C$_8$H$_{18}$N$_2$Te$_4$ (C2/m, #12), +1.5% (100) biaxial strain by HSE12 => m$_e$* 1.14 m_0
O (P41212) by r2SCAN+D3(BJ) => maximum local spin moment 0.660 μB, energy difference ΔE with respect to the C2/m phase 4.32 meV atom⁻¹
Ni$_6$CoW (P4/mmm, #123) by r2SCAN-L => magnetic moment 0.37 μB per atom
B2 NpSe by PBEsol => C$_{12}$ 64.40 GPa, C$_{44}$ 53.28 GPa, maximum local spin moment 4.242 μB, Poisson's ratio (Hill) 0.276, v$_L$ (polycrystal) 3.585 km s⁻¹, transverse wave speed c$_T$ in a polycrystalline solid 1.996 km s⁻¹ [experimental value: NpSe (Fm-3m): ordered moment 1.3 μB (for Np)]
Hf$_6$N$_6$TeS$_2$ (P-31m, #162) by PBEsol => bulk modulus B 167 GPa
C$_6$H$_{12}$N$_3$OP (R3m, #160), at a pressure of 4 GPa by HSE06+D3 => atomic volume 6.8 A^3/atom [experimental value: C6H12N3OP (R3m) at ambient pressure: volume 7.89 Å³/atom (diffraction)]
L12 Fe3Ga (Pm-3m) by HSE06 => magnetic moment 1.98 μB per atom
C$_7$H$_6$ClNO$_2$ (P-1, #2) by r2SCAN+D3(BJ) => atomic volume 10.2 A^3/atom [experimental value: volume 10.99 Å³/atom (293 K, diffraction)]
Li$_2$Na$_2$Rb$_3$CsTe$_4$ (Fmm2, #42) by PET-OMat-S (machine-learned potential) => bulk modulus B 16 GPa
Tl$_3$Ru$_2$Ti$_3$ (P-62m, #189) by r2SCAN => atomic volume 18.1 A^3/atom
Ga$_5$C$_3$N (P6$_3$mc, #186) by HSE06 => theoretical bandgap 1.29 eV
NbPt2S4Te2 (C2/m) by HSE06+D3(BJ) => theoretical bandgap 0.00 eV